Simulation summary

| compound | symmetry | system | measured | method | remark | result |
|---|---|---|---|---|---|---|
| MnAl3N4 (001) | Cm, no. 8 | - | - | DFT-r2SCAN | may be polar | surface energy γ 2.12 J/m² |
| Cs2AgVSe4 | Fddd, no. 70 | - | - | DFT-HSE06 | - | magnetic moment per atom 0.00 μ_B/atom |
| Mn2Sc2S5 | R3m, no. 160 | - | - | r2SCAN+rVV10 | - | density 3.16 g/cc; cohesive energy 5.13 eV atom⁻¹ |
| BaBiCuF7 | Pc, no. 7 | - | - | DFT-r2SCAN | - | average volume per atom 14.3 Å^3/atom |
| Li2Mn2GaTe5 | P21, no. 4 | - | - | DFT-r2SCAN | - | density 4.51 g/cc; decomposition energy ΔE_d (compound minus competing phases) 68 meV per atom; cohesive energy 3.03 eV atom⁻¹; total DOS at the Fermi energy 0.30 per eV per atom |
| MnRuCu3As | P4/nmm, no. 129 | - | - | DFT-r2SCAN | - | average volume per atom 13.9 Å^3/atom |
| TaNbSi2N6 | P21/c, no. 14 | - | - | DFT-r2SCAN | - | average volume per atom 11.1 Å^3/atom |
| BiMo2O7 | P-1, no. 2 | - | - | r2SCAN+rVV10 | - | density 5.87 g/cc; decomposition energy ΔE_d (compound minus competing phases) 100 meV per atom; cohesive energy 5.33 eV atom⁻¹ |
| LaAgFe2O6 (02-21) | R32, no. 155 | - | - | DFT-r2SCAN | - | surface energy γ 0.96 J/m² |
| ScW2Re2C4 (01-14) | P-3m1, no. 164 | - | - | DFT-r2SCAN | - | surface energy γ 2.77 J/m² |
| InSiTe3 | R-3, no. 148 | - | - | r2SCAN+rVV10 | - | density 5.58 g/cc; decomposition energy ΔE_d (compound minus competing phases) -39 meV per atom; cohesive energy 3.29 eV atom⁻¹ |
| FeSnAs | Fmmm, no. 69 | - | - | r2SCAN+rVV10 | - | average volume per atom 17.6 Å^3/atom |
| MgVO2 | R-3m, no. 166 | - | - | DFT-HSE06 | - | theoretical VBM–CBM gap 3.18 eV |
| ZrNbMoN5 | P4mm, no. 99 | - | - | DFT-r2SCAN | - | average volume per atom 13.7 Å^3/atom |
| La2NiAl7 | I41md | - | - | DFT-r2SCAN | - | E_f -0.53 eV atom⁻¹ |
| Ag2SeO3 | P21/c, no. 14 | spin polarization neglected | Ag2SeO3 (P21/c): formation enthalpy = -0.631 eV per atom | r2SCAN+rVV10 | - | E_f -0.59 eV atom⁻¹ |